DFT results

Compound & Space group & Case & Method & Remark & Mean atomic volume [Å3/atom] & experiment \\
\hline
orthorhombic AgTi$_2$ & No. 65 & - & EAM (force field) & - & 18 & - \\
orthorhombic BaGe$_2$Ru$_2$ & No. 70 & at 3 GPa & r2SCAN & - & 21 & - \\
PbZrO3 & P21/m & -2.4% uniaxial strain along [010] & r2SCAN & - & 14 & unstrained PbZrO3 (Pbam): volume 14.25 Å³/atom (300 K, diffraction) \\
monoclinic HfS$_6$Se$_2$Sn$_3$ & No. 5 & - & SevenNet-l3i5 (machine-learned potential) & - & 25 & - \\
hexagonal Al$_4$Hf$_5$ & No. 193 & - & r2SCAN & - & 19 & - \\
rhombohedral Al$_2$B$_3$Ga$_2$N$_7$ & No. 160 & - & MACE-MPA-0 (machine-learned potential) & - & 9 & - \\
triclinic C$_4$H$_5$NO$_4$S & No. 2 & biaxially strained by +4.5% in the (001) plane & r²SCAN+rVV10 & - & 10 & unstrained C4H5NO4S (P-1): volume 10.29 Å³/atom (150 K, diffraction) \\
tetragonal Hg$_3$Mg$_2$Te$_5$ & No. 119 & - & SevenNet-0 (machine-learned potential) & - & 36 & - \\
infinite-layer CuO$_2$Sr & No. 123 & - & r2SCAN & - & 13 & - \\
orthorhombic Au$_5$Mo$_3$ & No. 25 & - & PBEsol & - & 16 & - \\
monoclinic GeMgNSr$_2$ & No. 11 & - & r2SCAN & - & 25 & - \\
orthorhombic AlMg$_2$Si$_2$ & No. 71 & - & r2SCAN & - & 18 & - \\
trigonal Cd$_2$PbS$_3$ & No. 156 & - & r2SCAN & - & 28 & - \\
tetragonal AgBGeS$_4$ & No. 82 & - & r2SCAN & - & 20 & - \\
Sc6AsS4 & Cmcm & - & r2SCAN & - & 19 & - \\
monoclinic Ca$_2$GaIrO$_6$ & No. 12 & - & r2SCAN & - & 11 & - \\
orthorhombic HgNa & No. 63 & at 2 GPa & PBEsol & - & 22 & HgNa (Cmcm) at ambient pressure: volume 25.26 Å³/atom (diffraction) \\
Fe2Ni3Ge & P-3m1 & - & LDA & - & 11 & - \\
orthorhombic niobium digermanide & No. 62 & - & PBEsol & - & 17 & - \\
VO & R-3m & started as C2/m & HSE06 & - & 9 & VO (Fm-3m): volume 8.57 Å³/atom (diffraction) \\
rhombohedral AlAs$_4$B$_4$N & No. 160 & at 5 GPa & SevenNet-0 (machine-learned potential) & - & 13 & - \\
rhombohedral As$_3$B$_7$Bi$_4$ & No. 160 & - & PET-OMAD-S (machine-learned potential) & - & 17 & - \\
rhombohedral Nb$_2$W$_5$ & No. 166 & - & MACE-MPA-0 (machine-learned potential) & - & 17 & - \\
orthorhombic Al$_2$CrRu$_3$ & No. 65 & - & LDA & doubtful & 13 & - \\
triclinic C$_{20}$H$_{20}$F$_6$O$_4$PS$_{12}$ & No. 2 & at 1.5 GPa & rVV10 & - & 11 & C20H20F6O4PS12 (P-1) at ambient pressure: volume 12.20 Å³/atom (293 K, diffraction) \\
AgAuSiSSe2 & P21 & - & PBEsol & doubtful: it relaxed to a cell whose proportions differ from the given one's by over 8% & 25 & - \\
orthorhombic CuO$_4$SnZn$_2$ & No. 44 & at 8 GPa & LDA & - & 11 & - \\
rhombohedral BaBi$_2$Ga$_2$O$_7$ & No. 155 & - & r2SCAN & - & 19 & - \\
NiCo6Ag & P4/mmm & at 6 GPa & MACE-MPA-0 (machine-learned potential) & - & 11 & - \\
reidite (zirconium silicate) & No. 88 & at 8 GPa & PBEsol & - & 9 & ZrSiO4 (I41/a) at ambient pressure: volume 9.81 Å³/atom (diffraction) \\
trigonal Co$_2$Ge$_3$Pt$_5$Si & No. 156 & - & PBEsol & - & 15 & - \\
rhombohedral Cd$_3$Pb$_2$Se$_3$Te$_2$ & No. 160 & - & r2SCAN & - & 35 & - \\